Computed values

Zn3SSe2 (space group Cmc21) / GGA-PBE / calculated minimum vertical band gap 1.619 eV
MgSiSb2 (space group Pna21) / revPBE / calculated minimum vertical band gap 0.948 eV
Sb2Se2Te (space group R-3m) / PBE+D3(BJ) (remark: doubtful: the gap is so narrow that the bands may be crossed or inverted) / calculated minimum vertical band gap 0.143 eV
Cu2InAlO4 (space group P-3m1), ε_[0001] = -1%, uniaxial / HSE / calculated minimum vertical band gap 3.255 eV
BiPO4 (space group Cmcm), +1.5% biaxial strain parallel to (010) / HSE06@PBE / calculated minimum vertical band gap 5.541 eV
wurtzite AlN / HSE / calculated minimum vertical band gap 5.704 eV [experiment: band gap = 6.05 eV (2H, direct)]
Ba2SrHf3O9 (space group P-3m1) / HSE / calculated minimum vertical band gap 5.340 eV
Pb2ScTaO6 (space group P4/mmm), pressurized to 4 GPa / GGA-PBE / calculated minimum vertical band gap 2.035 eV
As2S3 (space group C2/m) / HSE / calculated minimum vertical band gap 1.577 eV [experiment: As2S3 (phase not stated): smallest direct gap = 2.8 eV (single crystal, absorption)]
In3GaO6 (space group R3), +2% biaxial strain parallel to (0001) / GGA-PBEsol / calculated minimum vertical band gap 1.024 eV
CdAl2S4 (space group Fd-3m), on the lattice of CdAl2Se4 / HSE06@PBE / calculated minimum vertical band gap 2.336 eV [experiment: unstrained CdAl2S4 (I-4): band gap = 3.82 eV (single crystal, 295 K, transmittance and reflectance)]
Ga5P2As3 (space group Imm2), ε_[010] = -2%, uniaxial / HSE06@PBE / calculated minimum vertical band gap 1.779 eV [experiment: unstrained GaAs0.6P0.4 (alloy, F-43m): band gap = 1.91 eV (300 K)]
GeSiO4 (space group Cc), +1% biaxial strain parallel to (100) / HSE06@PBE / calculated minimum vertical band gap 6.622 eV
ScNbO4 (space group Cmmm), ε_[100] = +1.5%, uniaxial / LAK / calculated minimum vertical band gap 2.647 eV [experiment: ScNbO4 (P2/c): optical gap = 4.8 eV (from a fit with excitons, not a Tauc plot, at room temperature, by diffuse reflectance, on a powder)]
CdS (space group P63mc), pressurized to 1.5 GPa / GGA-PBEsol / calculated minimum vertical band gap 0.948 eV [experiment: CdS (sphalerite, F-43m) at ambient pressure: band gap = 2.42 eV (298 K)]
InGaAl2N4 (space group Pm), shear strain of +4.5% between the [001] and [010] directions / HSE06@PBE / calculated minimum vertical band gap 2.703 eV
rutile TiO2 (space group P42/mnm) / HSE / calculated minimum vertical band gap 3.406 eV [experiment: smallest direct gap = 3.2 eV (rutile)]
InGa2AlO6 (space group Cm) / HSE06@PBE / calculated minimum vertical band gap 3.772 eV
SnGe3Se4 (space group Pm), -3% biaxial strain parallel to (001) / PBE0 (remark: doubtful: the step to a band edge, which was taken from another method's bands, may not hold here) / calculated minimum vertical band gap 1.490 eV
WMoS4, atomically thin sheet, +3% in-plane uniaxial strain perpendicular to the shortest lattice vector, other dimensions fixed / GFN1-xTB (tight binding) / calculated minimum vertical band gap 1.549 eV
Y2ScInN4 (space group P2/m) / GGA-PBEsol / calculated minimum vertical band gap 0.708 eV
Ca2In2O5 (space group Ima2) / HSE06+D3(BJ)-ATM / calculated minimum vertical band gap 2.259 eV
CaMgGe (space group F-43m) / r²SCAN / calculated minimum vertical band gap 1.485 eV
SnGeSi2O8 (space group P3m1) / PBE0 / calculated minimum vertical band gap 5.291 eV
HfSi3O8 (space group C2) / GGA-PBE / calculated minimum vertical band gap 5.112 eV
SnPbGe2Se4 (space group Pm), +1.5% biaxial strain parallel to (001) / HSE03 / calculated minimum vertical band gap 1.014 eV
Cs2Te3 (space group Cmc21), shear strain of +2.25% between the [100] and [010] directions / HSE06@PBE / calculated minimum vertical band gap 1.158 eV
Al2PAs (space group P3m1) / HSE06@PBE / calculated minimum vertical band gap 2.713 eV
SrCd2As2 (space group P-3m1) / GW (G0W0 from PBE) / calculated minimum vertical band gap 0.725 eV
CdAs2O6 (space group P-31m) / PBE+D3(BJ) / calculated minimum vertical band gap 2.217 eV
Si4Ge3Sn (space group Pm), +1% biaxial strain parallel to (001) / GGA-PBE / calculated minimum vertical band gap 0.169 eV
Ga5P3As2 (space group R3m) / HSEsol / calculated minimum vertical band gap 1.663 eV [experiment: GaP0.6As0.4 (alloy, F-43m): smallest direct gap = 2.16 eV (polycrystal, 1e+17 carriers per cm³, 300 K, electroreflectance)]